Task: estimate the GGA-PBEsol result for tetragonal CrSrPO2 (P4/mmm, tetragonal) (under 4 GPa pressure).
Answer: cell volume per atom 13.3 Å3/atom

In experiments on SiO2 (P41212), the volume is 14.36 Å³/atom (301 K, diffraction).
Task: estimate the BKS (force field) result for low cristobalite (SiO2).
Answer: cell volume per atom 13.2 Å3/atom

Task: estimate the SevenNet-l3i5 (machine-learned potential) result for orthorhombic Ni2Sc7Te2 (Imm2, orthorhombic) (uniaxially strained by -3% along [100]).
Answer: cell volume per atom 21.4 Å3/atom

Task: estimate the MACE-MPA-0 (machine-learned potential) result for BaYFe4O7 (I-4).
Answer: cell volume per atom 14.5 Å3/atom

Q: What does LDA give for trigonal In2Ge2O5 (P-3m1, trigonal)?
A: The cell volume per atom is 12.9 Å3/atom.

Q: What does GGA-PBEsol give for Zr4TaN4 (I4/m)?
A: The cell volume per atom is 12.7 Å3/atom.

As measured, VKCs2F6 (Fm-3m) has a volume of 18.51 Å³/atom (diffraction).
Q: What does r²SCAN give for elpasolite VKCs2F6?
A: The cell volume per atom is 18.4 Å3/atom.

In the lab, Mo3S4 (R-3) shows a volume of 18.99 Å³/atom (diffraction).
Q: What does SOGGA give for rhombohedral Mo3S4 (R-3, rhombohedral)?
A: The cell volume per atom is 18.4 Å3/atom.

Q: What does GGA-PBEsol give for Ir3Ni4 (C2/m)?
A: The cell volume per atom is 12.0 Å3/atom.

In the lab, VScO4 (I41/amd) shows a volume of 11.79 Å³/atom (296 K, diffraction).
Task: estimate the HSE result for zircon VScO4.
Answer: cell volume per atom 11.7 Å3/atom

Q: What does HSE give for trigonal BiIn4Au5 (P3m1, trigonal)?
A: The cell volume per atom is 23.5 Å3/atom.

Task: estimate the MS1 result for Nb2MnFeIr2Al2 (P-4m2) (+1.5% biaxial strain in the (001) plane).
Answer: cell volume per atom 14.3 Å3/atom

Task: estimate the OFR2 result for TiGaBr6 (R-3).
Answer: cell volume per atom 25.8 Å3/atom

Task: estimate the PET-MAD-S 1.6 (machine-learned potential) result for rhombohedral TiCaH6 (R-3m, rhombohedral).
Answer: cell volume per atom 9.6 Å3/atom

Q: What does r²SCAN give for tetragonal VZr8 (I4/mmm, tetragonal) (remark: not the ground state; doubtful)?
A: The cell volume per atom is 22.0 Å3/atom.

Q: What does r²SCAN give for tetragonal IrSrGe3 (I4mm, tetragonal) (uniaxially strained by -0.75% along [110])?
A: The cell volume per atom is 20.2 Å3/atom.